Calculated properties

| crystal | symmetry | observed | theory | remark | result |
|---|---|---|---|---|---|
| monoclinic ULa2Cs2S6 | #12 | - | HSE06 hybrid DFT | - | calculated direct band gap 2.73 eV |
| tetragonal RbF2 | #139 | - | HSE06 hybrid DFT | - | calculated direct band gap 4.40 eV |
| monoclinic CdCe3K3S8 | #12 | - | HSE06 hybrid DFT | - | calculated direct band gap 1.39 eV |
| monoclinic KY(CO3)2 (potassium yttrium carbonate) | #15 | - | r2SCAN meta-GGA | - | calculated direct band gap 4.89 eV |
| monoclinic C3H10BF4N | #11 | - | HSE06 hybrid DFT | - | calculated direct band gap 10.06 eV; bandgap calculated with spin–orbit coupling (SOC) 10.04 eV |
| rhombohedral ZnCdK2Cl6 | #148 | - | HSE06 hybrid DFT | - | calculated direct band gap 3.74 eV; bandgap calculated with spin–orbit coupling (SOC) 3.73 eV |
| monoclinic Ca6As2PBr3 | #12 | - | HSE06 hybrid DFT | - | calculated direct band gap 2.39 eV; bandgap calculated with spin–orbit coupling (SOC) 2.12 eV |
| Tl2CaPaTe4 | P2/m | - | HSE06 hybrid DFT | - | calculated direct band gap 1.14 eV |
| tetragonal Rb2BaPt2C8N8 | #123 | - | HSE06 hybrid DFT | - | calculated direct band gap 2.78 eV; bandgap calculated with spin–orbit coupling (SOC) 2.61 eV; calculated SOC-corrected minimum direct gap 2.61 eV |
| triclinic Cr2AgO6 | #2 | - | HSE06 hybrid DFT | - | calculated direct band gap 1.91 eV |
| orthorhombic C6H6N4Ni | #60 | - | HSE06 hybrid DFT | - | calculated direct band gap 4.37 eV; bandgap calculated with spin–orbit coupling (SOC) 4.25 eV |
| spinel cadmium indium selenide | - | CdIn2Se4 (P-42m): band gap 1.55 eV (photocurrent spectral response in a photoelectrochemical cell); CdIn2Se4 (α, P-42m): smallest direct gap 1.64 eV (optical absorption) | HSE06 hybrid DFT | - | calculated direct band gap 1.28 eV; bandgap calculated with spin–orbit coupling (SOC) 1.09 eV |
| triclinic Al2ZnTe2Se2 | #1 | - | HSE06 hybrid DFT | - | calculated direct band gap 2.78 eV; bandgap calculated with spin–orbit coupling (SOC) 2.62 eV; calculated SOC-corrected minimum direct gap 2.62 eV |
| CdI2-type manganese iodide | - | MnI2 (P-3m1): band gap 4.4 eV (film, 1 layer, scanning tunnelling microscopy and spectroscopy) | HSE06 hybrid DFT | - | calculated direct band gap 3.52 eV; bandgap calculated with spin–orbit coupling (SOC) 2.95 eV |
| tetragonal AuRb5Cl4 | #139 | - | HSE06 hybrid DFT | - | calculated direct band gap 3.36 eV; bandgap calculated with spin–orbit coupling (SOC) 3.29 eV; calculated SOC-corrected minimum direct gap 3.29 eV |
| orthorhombic SnCa2Se4 | #62 | - | HSE06 hybrid DFT | - | calculated direct band gap 2.65 eV; bandgap calculated with spin–orbit coupling (SOC) 2.53 eV; calculated SOC-corrected minimum direct gap 2.53 eV |
| NaErGeO4 | Pnma | - | HSE06 hybrid DFT | 4f levels left out | calculated direct band gap 5.65 eV |
| monoclinic GaTl3K2I6 | #12 | - | r2SCAN+rVV10 | - | calculated direct band gap 2.60 eV; bandgap calculated with spin–orbit coupling (SOC) 2.38 eV |
| trigonal YGdCs2Te4 | #164 | - | HSE06 hybrid DFT | - | calculated direct band gap 1.98 eV; bandgap calculated with spin–orbit coupling (SOC) 1.71 eV |
| Mg(HSO4)2 | P21/c | - | GW (G₀W₀@r2SCAN) | - | calculated direct band gap 10.02 eV; quasiparticle renormalization factor Z at the VBM 0.82; QP renormalization factor Z_CBM 0.88 |
| Rb3Dy2TmS6 | C2/m | - | HSE06 hybrid DFT | 4f levels left out | calculated direct band gap 3.63 eV |
| triclinic C11H19NO4 | #1 | - | HSE06 hybrid DFT | - | calculated direct band gap 6.29 eV; bandgap calculated with spin–orbit coupling (SOC) 6.19 eV |
| orthorhombic ZnIn2O4 (zinc indate) | #62 | - | HSE06 hybrid DFT | - | calculated direct band gap 2.31 eV; bandgap calculated with spin–orbit coupling (SOC) 2.29 eV |
| monoclinic Mo2O11P2 | #11 | - | HSE06 hybrid DFT | - | calculated direct band gap 3.15 eV; bandgap calculated with spin–orbit coupling (SOC) 3.14 eV |
| InTeBr | P21/c | - | HSE06 hybrid DFT | - | calculated direct band gap 2.52 eV; bandgap calculated with spin–orbit coupling (SOC) 2.36 eV; calculated SOC-corrected minimum direct gap 2.36 eV |
| triclinic Fe4DyBaO7 | #1 | - | HSE06 hybrid DFT | 4f levels left out | calculated direct band gap 2.23 eV |
| monoclinic Zn2O2F4 | #8 | - | HSE06 hybrid DFT | - | calculated direct band gap 4.77 eV |
| Mg2Cd3TeS4 | I-4m2 | - | HSE06 hybrid DFT | - | calculated direct band gap 1.91 eV; bandgap calculated with spin–orbit coupling (SOC) 1.68 eV; calculated SOC-corrected minimum direct gap 1.68 eV |
| Ba3GdIrO6 | R-3c | - | HSE06 hybrid DFT | - | calculated direct band gap 3.31 eV; bandgap calculated with spin–orbit coupling (SOC) 3.11 eV |
| monoclinic Ag3InAs2O8 | #12 | - | HSE06 hybrid DFT | - | calculated direct band gap 2.23 eV; bandgap calculated with spin–orbit coupling (SOC) 2.00 eV |
| CdOH | C2/m | - | HSE06 hybrid DFT | - | calculated direct band gap 2.83 eV; bandgap calculated with spin–orbit coupling (SOC) 0.99 eV |
| monoclinic PuCuRbCl5 | #15 | - | r2SCAN+U | - | calculated direct band gap 1.15 eV; bandgap calculated with spin–orbit coupling (SOC) 1.23 eV |